As measured, unstrained TiO2 (P21/c) has a volume of 8.68 Å³/atom (diffraction).
Q: What does DFT-r2SCAN give for baddeleyite titanium(IV) oxide (uniaxially strained by +3% along [010])?
A: The mean atomic volume is 10 Å³ per atom.

Task: estimate the DFT-PBEsol result for In3VO4 (space group Imm2, no. 44).
Answer: mean atomic volume 18 Å³ per atom

Task: estimate the rev-vdW-DF2 result for NbMo3Se6Te2 (space group P3m1) (at 6 GPa).
Answer: mean atomic volume 20 Å³ per atom

Task: estimate the DFT-HSE06 result for La3Mg4Y (space group P4/mmm, no. 123).
Answer: mean atomic volume 31 Å³ per atom

Task: estimate the DFT-HSE06 result for WFeRu6 (space group P4/mmm, no. 123) (remark: not the ground state; doubtful).
Answer: mean atomic volume 14 Å³ per atom

When unstrained PbO (P4/nmm) is measured, the volume is 19.83 Å³/atom (295 K, diffraction).
Q: What does rVV10 give for α-plumbous oxide (uniaxially strained by -2% along [110])?
A: The mean atomic volume is 21 Å³ per atom.

Task: estimate the DFT-r2SCAN result for Hf4CdC2As (space group P-6m2).
Answer: mean atomic volume 17 Å³ per atom

Task: estimate the DFT-PBEsol result for ordered Sr0.5Ca1.5IrAgN (space group Pmna, no. 53).
Answer: mean atomic volume 19 Å³ per atom

Task: estimate the SevenNet-0 (machine-learned potential) result for FeTi2Ga2 (space group P4/mbm).
Answer: mean atomic volume 15 Å³ per atom

Task: estimate the SevenNet-0 (machine-learned potential) result for Ru9Rh (space group P-6m2, no. 187).
Answer: mean atomic volume 14 Å³ per atom

Task: estimate the DFT-r2SCAN result for Cu2CdSiTe4 (space group Aem2, no. 39).
Answer: mean atomic volume 28 Å³ per atom

Q: What does DFT-r2SCAN give for ordered SnS0.75Te0.25 (space group Cmmm, no. 65)?
A: The mean atomic volume is 26 Å³ per atom.

Task: estimate the HSE06+D3 result for C10H10F6ClN2P (space group C2/m).
Answer: mean atomic volume 12 Å³ per atom

Task: estimate the DFT-r2SCAN result for MgPbSnTe3 (space group P3m1, no. 156) (uniaxially strained by +3% along [0001]).
Answer: mean atomic volume 32 Å³ per atom

Task: estimate the MACE-MPA-0 (machine-learned potential) result for ordered Sn0.6Si0.4 (space group R-3m, no. 166) (+1% (0001) biaxial strain).
Answer: mean atomic volume 29 Å³ per atom

Task: estimate the DFT-PBEsol result for UFe4Si4 (space group I4/m, no. 87) (remark: not the ground state).
Answer: mean atomic volume 13 Å³ per atom

Q: What does r²SCAN+rVV10 give for VGaF3 (space group Pm-3m, no. 221) (-2% (001) biaxial strain)?
A: The mean atomic volume is 13 Å³ per atom.

As measured, CdP2 (Pna21) at ambient pressure has a volume of 23.07 Å³/atom (diffraction).
Task: estimate the MACE-MPA-0 (machine-learned potential) result for CdP2 (space group Pna21) (at 4 GPa).
Answer: mean atomic volume 22 Å³ per atom

Q: What does DFT-HSE06 give for Cu2SnTe3 (space group Imm2) (+1% biaxial strain in the (010) plane)?
A: The mean atomic volume is 29 Å³ per atom.

Task: estimate the SCAN+rVV10 result for GeTe3 (space group P4/mmm).
Answer: mean atomic volume 29 Å³ per atom

Task: estimate the DFT (LDA) result for InTe2 (space group P-3m1, no. 164) (+0.5% (10-10) biaxial strain).
Answer: mean atomic volume 29 Å³ per atom

Experiment gives C10H16N2O3S4 (C2/c) a volume of 11.05 Å³/atom (300 K, diffraction).
Q: What does r²SCAN+rVV10 give for C10H16N2O3S4 (space group C2/c, no. 15)?
A: The mean atomic volume is 10 Å³ per atom.

Q: What does DFT-r2SCAN give for Hf3VFe4 (space group P4/mmm) (remark: doubtful)?
A: The mean atomic volume is 15 Å³ per atom.

Experiment gives Ca2SnO4 (Pbam) a volume of 13.02 Å³/atom (diffraction).
Q: What does DFT-r2SCAN give for Ca2SnO4 (space group I4/mmm)?
A: The mean atomic volume is 14 Å³ per atom.

Task: estimate the rev-vdW-DF2 result for TaSi2C3 (space group P3m1).
Answer: mean atomic volume 11 Å³ per atom

Task: estimate the PET-OMat-S (machine-learned potential) result for Gd2Cu2S5 (space group P4_2/m, no. 84).
Answer: mean atomic volume 21 Å³ per atom

Task: estimate the DFT-r2SCAN result for Ta2NbMo3 (space group R-3m, no. 166).
Answer: mean atomic volume 17 Å³ per atom

Task: estimate the DFT-PBEsol result for Ba2YFe3O8 (space group P4/mmm, no. 123) (-2.25% (100) biaxial strain) (remark: doubtful).
Answer: mean atomic volume 12 Å³ per atom

Q: What does r²SCAN+D3(BJ)-ATM give for Al5GaN5As (space group P1, no. 1) (-2.4% (001) biaxial strain)?
A: The mean atomic volume is 12 Å³ per atom.

Q: What does DFT-HSE06 give for Zr2AuIn3 (space group R-3m, no. 166)?
A: The mean atomic volume is 21 Å³ per atom.

Q: What does N12 give for ZrTiCo2 (space group Fm-3m) (-1.6% biaxial strain in the (111) plane)?
A: The mean atomic volume is 14 Å³ per atom.

Q: What does DFT-r2SCAN give for MoCoNiSi6 (space group Imm2)?
A: The mean atomic volume is 14 Å³ per atom.